Simulation summary

| Crystal | Symmetry | Case | Method | Remark | Result | measured |
|---|---|---|---|---|---|---|
| trigonal SrNiSO6 | P312 | - | r²SCAN+rVV10 | - | calculated minimum direct energy gap 1.645 eV | - |
| MgTl2SiSe4 | I-42m | - | DD-RSH-CAM+SOC | - | calculated minimum direct energy gap 1.242 eV | - |
| tetragonal CaB2C2 | I4/mcm | - | hybrid DFT (HSE06) | - | calculated minimum direct energy gap 1.683 eV | - |
| tetragonal NaTaN2 | I-42d | - | hybrid DFT (HSE06) | - | calculated minimum direct energy gap 3.858 eV | - |
| tetragonal AuCuSb2Se4 | I-4 | - | PBEsol+D3(BJ) | doubtful: it relaxed to a cell whose proportions differ from the given one's by over 8% | calculated minimum direct energy gap 0.361 eV | - |
| hexagonal beryllium nitride | - | - | DFT (LDA) | - | calculated minimum direct energy gap 4.682 eV | Be3N2 (Ia-3): band gap = 3.8 eV (film, ellipsometry) |
| cubic LiScPtSn | F-43m | - | HSEsol | - | calculated minimum direct energy gap 1.757 eV | - |
| cubic Fr2PdH6 | Fm-3m | at 2 GPa | RS-DDH | - | calculated minimum direct energy gap 5.516 eV | - |
| cubic cesium platinide | Fm-3m | - | LC-ωPBE | - | calculated minimum direct energy gap 6.260 eV | - |
| SnB2TiS6 | R-3 | +0.5% biaxial strain in the (0001) plane | hybrid DFT (HSE06) | - | calculated minimum direct energy gap 1.216 eV; energy difference ΔE with respect to the unstrained lattice 0.367 meV per atom; half-trace of the in-plane stress tensor (compression negative) 0.580 GPa | - |
| trigonal KRhTe2 | P-3m1 | - | revM06 | - | calculated minimum direct energy gap 2.806 eV | - |
| trigonal Ga2AlAs3 | P3m1 | at 1 GPa | HSE12s | - | calculated minimum direct energy gap 1.886 eV | - |
| GeS2 | P3121 | -0.75% biaxial strain in the (0001) plane | HISS | - | calculated minimum direct energy gap 3.611 eV; energy difference ΔE with respect to the unstrained lattice 0.574 meV per atom; half-trace of the in-plane stress tensor (compression negative) -0.538 GPa | - |
| tetragonal silicon ditelluride | I-42d | - | B3LYP | - | calculated minimum direct energy gap 2.653 eV | - |
| rhombohedral SrAuH3 | R3m | - | hybrid DFT (HSE06) | - | calculated minimum direct energy gap 3.127 eV | - |
| hexagonal K3BO3 | P63/m | - | DFT (PBEsol) | - | calculated minimum direct energy gap 1.614 eV | - |